Crystal & Space group & Case & Theory & DFT-LDA atomic volume [Å³/atom] & E$_{f}$ (LDA) [eV atom⁻¹] & experiment \\
\hline
Ag2TeO3 & P21/c & compare: mixture & DFT-LDA & 13.98 & -0.690 & volume = 15.13 Å³/atom (diffraction) \\